Calculated properties

With DFT (r2SCAN), we obtain for VHfCN in I4̄m2 a density of 10.00 g/cm3, an average nearest-neighbor distance ⟨dNN⟩ of 2.135 Å, a lattice parameter a of 4.387 Å, a lattice parameter c of 8.813 Å and an average of the 6 shortest interatomic distances from the V site of 2.201 Å. Calculations on HgZn3S3Te in Cm (-1.5% uniaxial strain along [001]) with DFT-PBEsol yield a distance from S to its farthest first-shell neighbor of 2.550 Å and a mean transverse strain ε_trans of 0.440 %. Measurements on Re3B (Cmcm) find a = 2.89, b = 9.313, c = 7.258 Å (diffraction, on the paper's own axes). Measurements on Re3B (Cmcm) at ambient pressure find a density of 19.66 g/cm³ (X-ray density). Calculations on Re₃B in Cmcm (pressure: 15 GPa) with DFT (r2SCAN) yield a lattice parameter a of 2.865 Å, a unit-cell edge length b of 9.249 Å, a lattice parameter c of 7.199 Å, a density of 19.83 g/cm3, an average nearest-neighbor distance ⟨dNN⟩ of 2.206 Å and a minimum first-shell distance around Re of 2.192 Å. With EAM (force field), we obtain for PdAu₃ in C2/m (+0.8% (100) biaxial strain) a mean atomic volume of 17 Å³/atom.